First-principles data

Na₂Ga₂Se₃Te [C2] | r2SCAN | m_e*: 0.24 m_e
VNb₂CN₂ [I4/mmm], at the lattice parameters of TiNb₂CN₂ | GAM | density of states N(E) averaged over approximately E_F ± 0.2 eV: 0.542 states/eV per atom
B2CSe [I-42d] | PBEsol | formation energy: 0.03 eV per atom
ScZr₂MgN [P4/mmm] | LDA | formation energy: -0.97 eV per atom
Zr₄CO₃ [P2/m] | LDA | theoretical energy gap: 0.00 eV
Lu2S3 [C2/c] | PBEsol | atomic volume: 23.1 Å³ per atom
CoPt3O6 [Cmmm], at 2 GPa | r2SCANh (remark: not the ground state) | max. atomic spin moment m_s: 2.716 μB
Zr2PdAl3 [R-3m], +1.5% uniaxial strain along [1-100] | optB88-vdW | density of states N(E) averaged over approximately E_F ± 0.2 eV: 1.038 states/eV per atom | E_strained − E_unstrained: 2.146 meV/atom | σ_uniaxial (tensile > 0): 2.588 GPa
CaZn₂In [P4/mmm], at the lattice parameters of CaAu₂In | GAM | density of states N(E) averaged over approximately E_F ± 0.2 eV: 0.517 states/eV per atom | mean magnitude of the group velocity on the Fermi surface: 8.036 10⁵ m/s
ScAgTe₂ [P3̄m1] | rev-vdW-DF2 | theoretical E_g (direct): 0.829 eV
MgHg2Zn2O5 [R3m] | SevenNet-l3i5 (machine-learned potential) | elastic modulus C44: 19.94 GPa | ν_H: 0.380 | aggregate compressional wave velocity V_P: 4.358 km s⁻¹ | polycrystalline shear wave velocity: 1.916 km s⁻¹ | Debye temperature derived from elastic moduli: 263.2 K
hafnium dioxide [P4₂/nmc], at 7.5 GPa | LDA | theoretical E_g (direct): 4.688 eV [lab value: HfO2 (phase not stated) at ambient pressure: smallest direct gap 5.9 eV]
Cs₂MgH₄ [I4/mmm] | PBEsol+SOC | atomic volume: 18.7 Å³ per atom [lab value: Cs2MgH4 (Pnma): volume 23.59 Å³/atom (diffraction)]
LiLaCoCu [C2] | vdW-DF3-opt2 | density of states N(E) averaged over approximately E_F ± 0.4 eV: 0.593 states/eV per atom
Ta3Mo3Sb2 [R32] | HSE06 | theoretical energy gap: 0.00 eV
BaPdInSn [R3m] | HSE06 | theoretical energy gap: 0.00 eV